Calculated properties

Calculations on trigonal ThNa2As2 (P-3m1, No. 164) (biaxial ε_∥ = +1.2%, (11-20) plane) with GGA-PBEsol yield a lowest zone-centre optic mode frequency (negative when imaginary) of 103.5 cm⁻¹. With r2SCAN+D3(BJ), we obtain for monoclinic ordered CdBr0.75Cl1.25 (Pm, No. 6) an E_form of -1.35 eV/atom. Calculations on orthorhombic IrCu2Ti (Pmm2, No. 25) with HSE yield an electronic density of states near the Fermi level (within about 0.2 eV) of 0.368 states/eV per atom and a Fermi-surface average of v_F of 4.969 10⁵ m/s. With r2SCAN+D3(BJ), we obtain for CsKHfF6 (P312) a mean clamped-ion dielectric constant of 1.878, a n_avg (long-wavelength limit, mean over directions) of 1.371 and an extraordinary minus ordinary refractive index of -0.019. Calculations on BiGaF6 (R-3) with GGA-PBEsol yield a lowest zone-centre optic mode frequency (negative when imaginary) of 100.8 cm⁻¹, a mean clamped-ion dielectric constant of 2.651, a n_avg (long-wavelength limit, mean over directions) of 1.628 and an extraordinary minus ordinary refractive index of 0.017. Calculations on anti-CdI2-type Ta2C ([11-20], [1-100] shear strain component = +1.2%) with GGA-PBEsol (remark: without LO-TO splitting) yield a highest optical phonon frequency at Γ of 675 cm⁻¹. With r2SCAN+D3(BJ), we obtain for monoclinic LaHS2 (P21/m, No. 11) a volume of 22.0 A^3/atom. With AM05, we obtain for orthorhombic CaO2 (Cmcm, No. 63) (biaxial ε_∥ = -3%, (001) plane) a computed smallest direct gap of 3.094 eV. With r²SCAN, we obtain for triclinic Ga3Sb3Te4Se2 (P-1, No. 2) a lowest zone-centre optic mode frequency (negative when imaginary) of -61.19 cm⁻¹. Calculations on rhombohedral CdAt2 (R-3m, No. 166) (external pressure of 0.5 GPa) with HSE06+D3 yield a lowest zone-centre optic mode frequency (negative when imaginary) of 37.72 cm⁻¹. With r2SCAN+D3(BJ), we obtain for cubic MgCaCs2F6 (Fm-3m, No. 225) a low-frequency dielectric constant of 6.6. Calculations on triclinic AlTlZnSe2STe (P1, No. 1) with GGA-PBEsol yield a v_L (polycrystal) of 3.309 km s⁻¹, a polycrystalline shear wave velocity of 1.821 km s⁻¹ and a θ_D from elastic constants of 203.6 K. With r²SCAN, we obtain for tetragonal CuHf2H2 (I4/mmm, No. 139) a volume of 11.9 A^3/atom. With GGA-PBEsol, we obtain for monoclinic MnHg2CdS4 (Cm, No. 8) (remark: not the ground state) a total magnetic moment per atom of 0.62 Bohr magnetons per atom. Calculations on MgSnS2 (P3m1) with SevenNet-l3i5 (machine-learned potential) yield a lowest zone-centre optic mode frequency (negative when imaginary) of 52.04 cm⁻¹. With DFT-LDA, we obtain for tetragonal ZrTaTi2N4 (I4/mmm, No. 139) (remark: doubtful: it includes the strain energy of another functional's geometry) an E_form of -1.95 eV/atom. Calculations on B3As2Sb (P-4m2) with GGA-PBEsol yield a lowest zone-centre optic mode frequency (negative when imaginary) of 92.50 cm⁻¹. With DFT-LDA, we obtain for IrO2 (P42/mnm) (+1% uniaxial strain along [110]) a volume of 10.5 A^3/atom. Experimentally, unstrained IrO2 (P42/mnm) has a volume of 10.68 Å³/atom (diffraction). Calculations on CoSnO2 (P63/mmc) (on the lattice of CrSnO2) with HSE yield a computed band-gap energy of 0.00 eV. Calculations on orthorhombic TaCo2Si2 (Fmmm, No. 69) with r²SCAN yield a lattice parameter along the a axis of 5.078 angstrom, a length of lattice vector b of 5.080 angstrom, a lattice constant c of 9.651 angstrom, a density ρ of 9.472 g/cc, a mean nearest-neighbour (NN) spacing of 2.315 angstrom and a Ta–neighbour distance averaged over the 16 closest atoms of 2.897 angstrom. With DFT-LDA, we obtain for cubic ZrAg3NaSe4 (P-43m, No. 215) (remark: doubtful: it includes the strain energy of another functional's geometry) an E_form of -0.64 eV/atom. Calculations on orthorhombic Mo2HfSi6 (C222, No. 21) with MS1 yield a computed band-gap energy of 0.00 eV. With r2SCAN+D4, we obtain for Cd2Zn3S2Se3 (R3m) an E_form of -0.83 eV/atom. With r²SCAN, we obtain for Mg2HgSSe2 (P3m1) a m_h* (harmonic average over directions) of 0.323 m_0.